Calculations on α-AlC2Ti3 with r²SCAN+D3 yield a longitudinal acoustic velocity (v_L) of 9.21 km s⁻¹, a speed of sound (shear) of 5.77 km s⁻¹ and a θ_D of 815 K. In experiments on AlC2Ti3 (P63/mmc), the longitudinal speed of sound is 8.88 km/s (polycrystal, ultrasonic pulse-echo), the transverse speed of sound is 5440 m/s, or 5.44 km/s (312 MAX phase) and the Debye temperature is 765 K (312 MAX phase, calorimetric).
With BLYP, we obtain for CsCl-type BrCs [Pm-3m] a longitudinal acoustic velocity (v_L) of 2.05 km s⁻¹, a speed of sound (shear) of 1.08 km s⁻¹ and a θ_D of 94.9 K. As measured, it has a longitudinal speed of sound of 2.491 km/s (CsCl type, single crystal, 286 K, Hill average of single-crystal constants, ultrasonic pulse), a transverse speed of sound of 1.408 km/s (CsCl type, single crystal, 298 K, Hill average of single-crystal constants, ultrasonic pulse) and a Debye temperature of 125 K.
Calculations on BaFe2Se3 [Pnma] with DFT (LDA) yield a longitudinal acoustic velocity (v_L) of 3.73 km s⁻¹, a speed of sound (shear) of 2.10 km s⁻¹ and a θ_D of 249 K. Experimentally, BaFe2Se3 (Pnma) has a Debye temperature of 205 K (orthorhombic, double chains of edge-sharing FeSe4 tetrahedra, single crystal, calorimetric, heat capacity).
With revPBE, we obtain for BaMn2P2 [I4/mmm] a longitudinal acoustic velocity (v_L) of 4.43 km s⁻¹, a speed of sound (shear) of 2.67 km s⁻¹ and a θ_D of 318 K. In experiments on it, the Debye temperature is 348 K (ThCr2Si2-type tetragonal, single crystal, calorimetric, low-temperature heat capacity).